crystal & space group & system & functional & remark & highest phonon wavenumber at q = 0 (without LO–TO splitting) [cm-1] & observed \\
\hline
InAl2Sb2As & No. 119 & - & DFT-PBEsol & without LO-TO splitting & 331 & - \\
Pt2Si3 & No. 164 & - & DFT-PBEsol & without LO-TO splitting & 318 & - \\
AlBPSb & No. 156 & - & DFT (LDA) & without LO-TO splitting & 677 & - \\
β-PbF2 & - & - & PET-OMAD-S (machine-learned potential) & without LO-TO splitting & 239 & highest zone-centre phonon = 257 cm⁻¹ (300 K, Raman scattering) \\
B1 RbF & - & at 1 GPa & DFT-PBEsol & without LO-TO splitting & 161 & RbF (Fm-3m) at ambient pressure: highest zone-centre phonon = 156 cm⁻¹ (far-infrared reflection) \\
tetragonal BaO2 & No. 139 & - & SevenNet-0 (machine-learned potential) & without LO-TO splitting & 864 & highest zone-centre phonon = 843 cm⁻¹ (powder, Raman) \\
Ti2CuAg & P4/mmm & - & EAM (force field) & without LO-TO splitting & 258 & - \\
β1-Cu3Al & - & +2.4% biaxial strain in the (001) plane & PET-OMat-S (machine-learned potential) & without LO-TO splitting & 281 & - \\
Rb2PtSe2 & No. 71 & - & DFT-PBEsol & without LO-TO splitting & 219 & - \\
half-Heusler ZrNiSn & F-43m & - & PET-MAD-S 1.6 (machine-learned potential) & without LO-TO splitting & 221 & - \\
CdZnSe2 & No. 160 & - & PET-OMAD-S (machine-learned potential) & without LO-TO splitting & 210 & - \\
wurtzite CdSe & No. 186 & - & DFT-PBEsol & without LO-TO splitting & 185 & - \\